crystal, symmetry, system, measured, theory, theoretical band gap [eV]
ZnAl4As4S, "R3m, no. 160", +2.4% biaxial strain in the (0001) plane, -, DFT-HSE06, 2.2
Al3AsSb2, "P3m1, no. 156", -, -, DFT (LDA), 0.3
TiZnIn2, "P4/mmm, no. 123", on the lattice of ScZnIn2, -, DFT-HSE06, 0.0
BiAsTe3, P21/m, -, -, BLYP+D3, 0.5
MgHg3ZnTe5, R3m, at 1.5 GPa, -, HISS, 1.0
YZnNiGe2, "F222, no. 22", -, -, PBEsol+DMFT, 0.0
gallium niobate (GaNbO4), "Cmcm, no. 63", -, -, LC-ωPBE, 10.8
Y2ScGaN4, "Pmmm, no. 47", on the lattice of Y2ScInN4, -, DFT-HSE06, 1.4
Sc2TiN3, "Immm, no. 71", -, -, HSE12s, 0.0
Sc2GaAl3P6, "P31m, no. 157", -, -, r2SCAN+D3(BJ)-ATM, 2.0
Mg5ZnO6, P-3m1, -, -, MN15-L, 4.3
thoria (ThO2), "Fm-3m, no. 225", -0.75% uniaxial strain along [111], "unstrained ThO2 (fluorite (cubic), Fm-3m): band gap = 5.4 eV (single crystal, spectroscopic ellipsometry)", RS-DDH, 6.5